{"compound": "Ag3VO4", "space_group": "I-42m", "method": "DFT (PBE)", "V/N [A^3/atom]": 16, "experiment": "Ag3VO4 (C2/c): volume = 14.58 Å³/atom (100 K, diffraction)"}
{"compound": "BaTi2P2 (barium titanium phosphide)", "space_group": "I4/mmm, #139", "method": "DFT (r2SCAN)", "ΔHf [eV per atom]": -1.2}
{"compound": "TaNb2Br7 (tantalum niobium bromide)", "space_group": "I4/mmm, #139", "system": "treated as non-magnetic", "method": "r²SCAN+D4", "ΔHf [eV per atom]": -1.0}
{"compound": "NaLi3GeO4", "space_group": "Ama2", "method": "DFT (PBE)", "ρ [g/cm³]": 3.08, "energy relative to competing phases [meV atom⁻¹]": 25, "energy of cohesion [eV per atom]": 4.35}
{"compound": "MgSnO2(OH)2", "space_group": "P21/c", "method": "r²SCAN+rVV10", "ΔHf [eV per atom]": -1.9}
{"compound": "K2PbCr2O8 (potassium lead chromium oxide)", "space_group": "R-3m, #166", "method": "DFT (r2SCAN)", "ρ [g/cm³]": 4.40, "energy relative to competing phases [meV atom⁻¹]": -15, "energy of cohesion [eV per atom]": 4.62}
{"compound": "TlAlCrF7", "space_group": "Pc", "method": "hybrid DFT (HSE06)", "computed smallest valence-to-conduction band separation at the same k-point [eV]": 4.44}
{"compound": "AsAuTe", "space_group": "P212121, #19", "method": "r²SCAN+D4", "computed band gap [eV]": 0.7}
{"compound": "Sm5NiBi3", "space_group": "P63/mcm", "method": "DFT (PBEsol)", "ρ [g/cm³]": 9.86, "DOS at EF [per eV per atom]": 0.82}
{"compound": "ZnCo2MnO4 (zinc cobalt manganese oxide)", "space_group": "Pmn21, #31", "method": "r²SCAN+U+rVV10", "ρ [g/cm³]": 5.17, "energy relative to competing phases [meV atom⁻¹]": 29}
{"compound": "K3LuCl6 (potassium lutetium chloride)", "space_group": "P-31c, #163", "method": "DFT (PBE)", "ρ [g/cm³]": 2.38, "energy relative to competing phases [meV atom⁻¹]": -27, "energy of cohesion [eV per atom]": 3.70}
{"compound": "double perovskite Ba2BiO6Y", "method": "r²SCAN+rVV10", "ρ [g/cm³]": 7.03, "energy relative to competing phases [meV atom⁻¹]": 7, "energy of cohesion [eV per atom]": 5.56}
{"compound": "BaPd3H6 (barium palladium hydride)", "space_group": "P6/mmm, #191", "method": "DFT (r2SCAN)", "V/N [A^3/atom]": 13}
{"compound": "ScIn4F7 (scandium indium fluoride)", "space_group": "F-43m, #216", "method": "r²SCAN+U", "ΔHf [eV per atom]": -2.5}
{"compound": "Mn2ZnGa", "space_group": "P4/mmm", "method": "DFT (PBE)", "ΔHf [eV per atom]": 0.0}
{"compound": "Na2ThF6 (sodium thorium fluoride)", "space_group": "P321, #150", "method": "hybrid DFT (HSE06)", "V/N [A^3/atom]": 13}